DFT results

In6Sb5N (space group P31m) (-2.4% biaxial strain in the (0001) plane) was studied in rev-vdW-DF2, where its density of states N(E) averaged over approximately E_F ± 0.4 eV equals 0.121 states/eV per atom.
trigonal Pb3SiC2 (space group P3m1) (at 3 GPa) was studied in r²SCAN, where its cell volume per atom equals 20 Å³/atom.
monoclinic ordered Ge1.5Si1.5N4 (space group Cc) was studied in GGA-PBEsol, where its heat of formation equals -0.7 eV/atom.
tetragonal BaCaCr2O6 (space group P4/mmm) (spins ferromagnetic) was studied in GGA-PBEsol, where its heat of formation equals -2.4 eV/atom.
Within MACE-MPA-0 (machine-learned potential), tetragonal YFe2B2 (space group I4/mmm) (-1.5% biaxial strain in the (100) plane) is found to have a strain-induced change in total energy of 5.663 meV per atom and an average in-plane normal stress (+ tensile, − compressive) of -4.867 GPa.
Within r²SCAN, orthorhombic PtNiSi2 (space group Pmc21) is found to have a cell length a of 3.444 Å, a cell length b of 5.812 Å, a cell length c of 5.382 Å, a crystal density of 9.556 g/cc, a mean nearest-neighbor separation of 2.317 Å and a d_min(Si–first shell) of 2.294 Å.
Within revTPSS, trigonal VFe2 (space group P-3m1) is found to have a total magnetic moment per atom of 0.7 μB per atom.
D023 zirconium trialuminide (space group I4/mmm) (at 10 GPa) was studied in LDA, where its cell volume per atom equals 15 Å³/atom. When ZrAl3 (I4/mmm) at ambient pressure is measured, the volume is 17.26 Å³/atom (diffraction).
Co2PtNi (space group P4/mmm) was studied in r²SCAN, where its density of states N(E) averaged over approximately E_F ± 0.2 eV equals 0.778 states/eV per atom, its average electron speed at the Fermi level equals 3.855 10⁵ m/s, its near-E_F spin polarization equals -64.84 % and its maximum local spin moment equals 2.136 Bohr magnetons.
WMo (space group Cmmm) (+0.5% uniaxial strain along [001]) was studied in GGA-PBEsol, where its cell length a equals 3.139 Å, its cell length b equals 4.433 Å, its cell length c equals 4.476 Å, its crystal density equals 14.92 g/cc, its mean nearest-neighbor separation equals 2.716 Å and its d_min(W–first shell) equals 2.716 Å.
Within r2SCAN+rVV10, cubic SrCaHfZrO6 (space group F-43m) (at 6 GPa) (remark: doubtful) is found to have a hole effective mass (harmonic mean over directions) of 1.233 m_0.
elpasolite Cs2LiLaCl6 (space group Fm-3m) was studied in r²SCAN, where its calculated band-gap energy equals 5.2 eV.
orthorhombic ordered Sc0.75In0.25N (space group Cmmm) was studied in GGA-PBEsol, where its Θ_D (elastic) equals 727.2 K.
rhombohedral InSbSe2Te (space group R3m) was studied in HSE, where its calculated lowest direct band-gap energy E_dir equals 1.220 eV.
Within LDA, hexagonal Ga2SbCl (space group P-6m2) is found to have a cell volume per atom of 26 Å³/atom.
Within GGA-PBE, tetragonal TiNbCuRuAl4 (space group P-4m2) is found to have a cell length a of 3.887 Å, a cell length c of 16.13 Å, a crystal density of 5.633 g/cc, a mean nearest-neighbor separation of 2.730 Å, a d_min(Nb–first shell) of 2.740 Å and a distance from niobium to the furthest atom in its first coordination sphere of 2.875 Å.
Within GGA-PBE, tetragonal BaCaZr2O6 (space group P4/mmm) is found to have a cell volume per atom of 15 Å³/atom.
Ga3AlAs4 (space group I-42m) (+1% biaxial strain in the (100) plane) was studied in GGA-PBEsol, where its calculated lowest direct band-gap energy E_dir equals 0.603 eV. Experiment gives Ga0.75Al0.25As (alloy, F-43m) a band gap of 1.81 eV (film, 300 K, direct, reflectivity).
alpha-caesium chloride (+1.5% biaxial strain in the (001) plane) was studied in HSE, where its calculated band-gap energy equals 6.5 eV. Experiment gives unstrained CsCl (Pm-3m) a band gap of 8.3 eV.
Within HSE, rutile nickelous fluoride (+1.6% biaxial strain in the (001) plane) is found to have a calculated band-gap energy of 5.9 eV. When unstrained NiF2 (P42/mnm) is measured, the band gap is 9.0 eV.
Within GGA-PBEsol, orthorhombic Nb2O5 (diniobium pentoxide) (space group Pmm2) is found to have a heat of formation of -2.7 eV/atom. In the lab, Nb2O5 (phase not stated) shows a formation enthalpy of -462.96 kcal/mol (298 K).
tetragonal Pb2ScNbO6 (PSN) (space group P4/mmm) was studied in GGA-PBEsol, where its calculated band-gap energy equals 1.4 eV. When Pb2ScNbO6 (alloy, Pm-3m) is measured, the band gap is 3.2 eV (optical absorption edge).
Within GGA-PBEsol, cubic Pt2ReGa (space group Fm-3m) (on the lattice of Pt2MnGa) is found to have a density of states N(E) averaged over approximately E_F ± 0.2 eV of 1.084 states/eV per atom, an average electron speed at the Fermi level of 3.050 10⁵ m/s and a maximum local spin moment of 0.000 Bohr magnetons.
cubic NaHgH3 (space group Pm-3m) was studied in PET-MAD-S 1.6 (machine-learned potential), where its cell volume per atom equals 12 Å³/atom.
Within TPSS, monoclinic ordered MoSi0.5Ge1.5 (space group Pm) (at 10 GPa) is found to have a density of states N(E) averaged over approximately E_F ± 0.4 eV of 0.119 states/eV per atom.
tetragonal Ru4Pt2NiAl7 (space group P4mm) (+2.4% uniaxial strain along [110]) was studied in GGA-PBEsol, where its cell volume per atom equals 13 Å³/atom.
Within GGA-PBE, beta-tritin tetranitride (space group P63/m) (+2% uniaxial strain along [0001], other dimensions held) is found to have a strain-induced change in total energy of 4.916 meV per atom and an applied uniaxial stress (σ > 0 for tension) of 4.387 GPa.
Within SevenNet-l3i5 (machine-learned potential), orthorhombic TaTiO4 (space group Cmmm) is found to have a cell volume per atom of 11 Å³/atom.
Li2CrO3 (space group C2/m) was studied in LDA (remark: not the ground state), where its total magnetic moment per atom equals 0.0 μB per atom.
Within GGA-PBEsol, orthorhombic YScGaN3 (space group Imm2) (+3% biaxial strain in the (001) plane, other dimensions held) (remark: doubtful) is found to have an effective mass of electrons of 0.36 m_0.
Within WC, orthorhombic MnFe7 (space group Cmmm) (-0.5% biaxial strain in the (010) plane) is found to have a density of states N(E) averaged over approximately E_F ± 0.2 eV of 0.961 states/eV per atom, a near-E_F spin polarization of 46.99 % and a maximum local spin moment of 2.193 Bohr magnetons.
Within PBE+U, cubic perovskite lead(II) titanate (started as Pm-3m) is found to have a bulk modulus of 178 GPa. In the lab, PbTiO3 (tetragonal perovskite, P4mm) shows a bulk modulus of 88 GPa (single crystal, Brillouin light scattering).